{"compound": "K₅AgO₂Se", "space_group": "P4/mmm", "system": "under uniaxial strain of +2% in the [001] direction", "method": "r2SCAN meta-GGA", "volume [Å³ per atom]": 29}
{"compound": "Nb₂AlMo", "space_group": "Fm3̄m", "method": "r2SCAN meta-GGA", "volume [Å³ per atom]": 17}
{"compound": "MgY₂Se₄", "space_group": "Ama2", "method": "PET-MAD-S 1.6+D3(BJ) (machine-learned potential)", "volume [Å³ per atom]": 32}
{"compound": "MgY₂Ni₄Si₃", "space_group": "P4̄m2", "method": "SevenNet-l3i5 (machine-learned potential)", "volume [Å³ per atom]": 16}
{"compound": "AlB₄NAs₄", "space_group": "R3m", "system": "under 5 GPa", "method": "DFT (PBEsol)", "volume [Å³ per atom]": 13}
{"compound": "MnFe₂SiGe", "space_group": "Pmm2", "method": "DFT (PBEsol)", "volume [Å³ per atom]": 12}
{"compound": "La₈Pt₂Se₂TeS₃", "space_group": "C2/m", "system": "(100)-plane biaxial strain: -0.75%", "method": "HSE06 hybrid DFT", "volume [Å³ per atom]": 28}
{"compound": "MnPd₂PtNi₄", "space_group": "P4/mmm", "method": "MACE-MPA-0 (machine-learned potential)", "volume [Å³ per atom]": 13}
{"compound": "RhSn2", "space_group": "Fm-3m", "method": "HSE06 hybrid DFT", "volume [Å³ per atom]": 21, "experiment": "RhSn2 (I4/mcm): volume 19.37 Å³/atom (diffraction)"}
{"compound": "Ni2PbGa2", "space_group": "P63/mmc", "method": "vdW-DF3-opt1", "volume [Å³ per atom]": 16}
{"compound": "BeSiP₂", "space_group": "Amm2", "method": "PET-OMat-S (machine-learned potential)", "volume [Å³ per atom]": 17}
{"compound": "NbCr₅", "space_group": "Cmmm", "method": "PET-OMat-S (machine-learned potential)", "volume [Å³ per atom]": 13}